* galena (lead monosulfide), +3% uniaxial strain along [110]: DFT-PBEsol E_strain 4.396 meV per atom, uniaxial stress σ (positive in tension) 1.881 GPa
* PbHgSeTe (#160): PET-MAD-S 1.6 (machine-learned potential) (remark: without LO-TO splitting) top zone-centre optical mode 123 cm^-1
* SiCO4 (P21): HSE06@PBE computed bandgap energy 8.5 eV
* BaHgSe2 (#166): HSE06@PBE computed bandgap energy 2.8 eV [expt.: BaHgSe2 (Pmc21): band gap 1.56 eV (optical diffuse reflectance spectroscopy)]